PBE+D3 predicts that Li3Ga (Fm-3m) has a K$_0$ of 28 GPa.
GLLB-SC predicts that HfCl$_4$ (hafnium(IV) chloride) (P2/c, #13) (-1% uniaxial strain along [001]) has a computed lowest direct band-gap energy E$_{dir}$ of 6.312 eV.
AM05 gives Li1 Na1 O6 Ta2 (R3, #146) a hole effective mass (harmonic mean over directions) of 2.646 mₑ.
GFN1-xTB (tight binding) predicts that Co1 Ni3 Si8 (R-3m, #166) (-1% uniaxial strain along [100]) has a volume per atom of 14.5 Å³/atom.
PET-OMat-S (machine-learned potential) predicts that Ag1 C2 Fe1 O6 (R-3, #148) (-2% uniaxial strain along [0001]) (remark: not the ground state) has a lowest zone-center optical phonon frequency (negative if imaginary) of 99.07 cm-1.
PBEsol predicts that SiO$_2$ (silicon(IV) oxide) (Ama2, #40) (-2% biaxial strain in the (100) plane) has a volume per atom of 14.9 Å³/atom. Experiment gives unstrained SiO2 (P3221) a volume of 12.57 Å³/atom (diffraction).
PBE gives Ag1 Al1 Cd2 (F-43m, #216) a ΔE$_f$ of 0.13 eV/atom.
MEAM (force field) predicts that L12 Pd$_3$Fe (+1.2% biaxial strain in the (001) plane) has a volume per atom of 14.3 Å³/atom.
r2SCAN gives Ba2ZrPbO6 (I4/m) (remark: doubtful) a hole effective mass (harmonic mean over directions) of 2.494 mₑ.
GFN1-xTB (tight binding) predicts that SnSiGe8C2 (Cm) (+1.6% biaxial strain in the (010) plane) has a mean density of states in a window of roughly ±0.4 eV centred on E$_F$ of 0.365 states/eV per atom, a strain-induced change in total energy of 3.904 meV atom⁻¹ and a half-trace of the in-plane stress tensor (compression negative) of 1.622 GPa.
PET-OMat-S (machine-learned potential) predicts that C1 N3 Ti1 W3 (P3m1, #156) has a ΔE$_f$ of -0.51 eV/atom.
MACE-MPA-0 (machine-learned potential) predicts that Ce3InO (Pm-3m) has a ΔE$_f$ of -1.37 eV/atom.
PBE predicts that O6 Sr2 Ti1 Zr1 (P4/mbm, #127) has a computed band gap of 1.95 eV.
optB88-vdW gives rocksalt hafnium(III) nitride a mean density of states in a window of roughly ±0.2 eV centred on E$_F$ of 0.312 states/eV per atom, an average band velocity magnitude at E$_F$ of 10.67 10⁵ m/s, a Voigt–Reuss–Hill shear modulus of 159.6 GPa, a Hill Young's modulus E$_H$ of 401.5 GPa, an elastic stiffness coefficient c$_{11}$ of 605.5 GPa and an elastic stiffness coefficient c$_{12}$ of 111.6 GPa. In experiments on HfN (Fm-3m), the shear modulus is 141 GPa (isotropic average), the Young's modulus is 530 GPa (fcc), the C11 is 679 GPa (rock salt) and the C12 is 119 GPa (295 K, neutron scattering).
PBEsol predicts that K1 O1 Se1 Ti1 (Pmm2, #25) (+1.5% biaxial strain in the (100) plane, other dimensions held) has a total magnetic moment per atom of 0.25 μB/atom.
PBEsol gives a two-dimensional (2D) nanosheet of S5 Se1 Sn3 (remark: doubtful) an ionisation energy of 6.50 eV.
PBEsol predicts that TaNb2P3 (Cm) (+4.5% shear strain between [001] and [010]) has a strain-induced change in total energy of 20.05 meV atom⁻¹ and a shearing stress (τ) of 9.146 GPa.
PBE gives Mo1 Si6 W2 (C2/m, #12) (+2.4% uniaxial strain along [001], other dimensions held) (remark: doubtful) a mean density of states in a window of roughly ±0.2 eV centred on E$_F$ of 0.096 states/eV per atom.
SevenNet-l3i5 (machine-learned potential) gives C1 O4 Si1 (I4$_1$md, #109) a lowest zone-center optical phonon frequency (negative if imaginary) of 172.7 cm-1.
r2SCAN+rVV10 predicts that Cr3Si-type Nb$_3$Sb has a mean density of states in a window of roughly ±0.2 eV centred on E$_F$ of 0.519 states/eV per atom.
PET-OMat-S (machine-learned potential) predicts that fluorite-type SnO2 (Fm-3m) (on the lattice of ZrO2) has a Voigt–Reuss–Hill shear modulus of 51.63 GPa, a Hill Young's modulus E$_H$ of 143.0 GPa, an elastic stiffness coefficient c$_{11}$ of 474.4 GPa, an elastic stiffness coefficient c$_{12}$ of 73.31 GPa, an elastic stiffness coefficient c$_{44}$ of 10.43 GPa and a ν$_H$ of 0.385. Measurements on unstrained SnO2 (P42/mnm) find a shear modulus of 98 GPa (polycrystal, 293 K), a Young's modulus of 263 GPa (298 K) and a Poisson's ratio of 0.291 (polycrystal, 293 K).
PBE+D3(BJ) gives Ga1 In3 S2 Se2 (P3m1, #156) (+3% biaxial strain in the (0001) plane) a strain-induced change in total energy of 11.44 meV atom⁻¹ and a half-trace of the in-plane stress tensor (compression negative) of 2.186 GPa.
r2SCAN predicts that Nb6CN2 (P-3m1) (-2% biaxial strain in the (0001) plane) has a volume per atom of 13.5 Å³/atom.
PBEsol gives fluorite-type scandium(II) hydride a K$_0$ of 103 GPa. In the lab, it shows a bulk modulus of 114 GPa.
HSE06 predicts that ZrTiO$_4$ (zirconium titanate) (I-4m2, #119) has a computed band gap of 3.61 eV. When ZrTiO4 (alloy, Pbcn) is measured, the band gap is 3.65 eV (diffuse reflectance at room temperature).
PBEsol gives 2H-AgNiO2 (P63/mmc) a N(E$_F$) of 0.589 states/eV per atom, an electron spin polarization in an energy window around E$_F$ of 61.64 % and a max. atomic spin moment m$_s$ of 0.584 μ_B. Measurements on AgNiO2 (2H hexagonal, charge-ordered sqrt3 x sqrt3 cell, P6322) find an ordered moment of 1.522 μB (for Ni, 4 K, neutron powder diffraction).
PBEsol predicts that N2 Ni1 Rb1 Sc1 (P-4m2, #115) has a volume per atom of 18.0 Å³/atom.
r2SCAN gives bixbyite diindium trioxide (Ia-3, #206) (remark: doubtful: it includes the strain energy of another functional's geometry) a ΔE$_f$ of -1.87 eV/atom. Experiment gives it a formation enthalpy of -930.9 kJ/mol (298 K).
WC gives Co1 Cu2 Ti1 (P4mm, #99) (remark: doubtful) a mean density of states in a window of roughly ±0.2 eV centred on E$_F$ of 0.557 states/eV per atom.
revTPSS gives Cr1 O3 V1 (R32, #155) (+2% biaxial strain in the (0001) plane) a total magnetic moment per atom of 0.00 μB/atom.
PBE gives Pb2ZrHfO6 (Pmm2) (-1.6% uniaxial strain along [001]) an a of 4.174 Å, a cell parameter along the b axis of 8.352 Å, a c of 4.197 Å, a density of 8.854 g/cm³, an average nearest-neighbour interatomic distance of 2.154 Å and a shortest bond length from O to its first coordination sphere of 1.987 Å.
EDIP (force field) gives Si (elemental silicon) (Ia-3, #206) (+2% biaxial strain in the (001) plane, other dimensions held) a strain-induced change in total energy of 11.88 meV atom⁻¹ and a half-trace of the in-plane stress tensor (compression negative) of 5.038 GPa.